PdS2Br6 (space group P-1) / SevenNet-0+D3(BJ) (machine-learned potential) / compression modulus: 11 GPa
Ag3Co2Sc3 (space group P-62m) / DFT-HSE06 / compression modulus: 98 GPa
Al2TlZr (space group P4/mmm) / DFT (LDA) / compression modulus: 98 GPa
Pd2Ag2Ba2Sb3 (space group I-4m2) / PET-OMat-S (machine-learned potential) / compression modulus: 50 GPa
Tl3Pd4 (space group R-3) / DFT-r2SCAN / compression modulus: 97 GPa
CaSrPBr (space group R3m) / DFT-PBEsol / compression modulus: 35 GPa
Ag5Cu2 (space group I4/mmm) / DFT-r2SCAN / compression modulus: 114 GPa
Pt2CoFe3 (space group C2/m) / EAM (force field) / compression modulus: 184 GPa
AlCsSe2 (space group C2/c), in the unit cell of CsGaSe2 / SevenNet-l3i5+D3(BJ) (machine-learned potential) / compression modulus: 13 GPa
Be4CsAs3 (space group P4/mmm) / DFT-PBEsol / compression modulus: 49 GPa
Nb2FeSr3O9 (space group P-3m1) / PET-OMat-S (machine-learned potential) / compression modulus: 78 GPa
NiPd2Fe (space group P4/mmm) / DFT-r2SCAN / compression modulus: 192 GPa
KBaHgSb (space group P-43m) / DFT-r2SCAN / compression modulus: 21 GPa
niobium metal (Nb) (space group Im-3m) / DFT-HSE06 / compression modulus: 184 GPa; vs measured: bulk modulus = 169 GPa (bcc)
CsIn4I5 (space group R-3m) / PBEsol0 / compression modulus: 16 GPa
CoRhMo2 (space group P4/mmm) / DFT-PBEsol / compression modulus: 289 GPa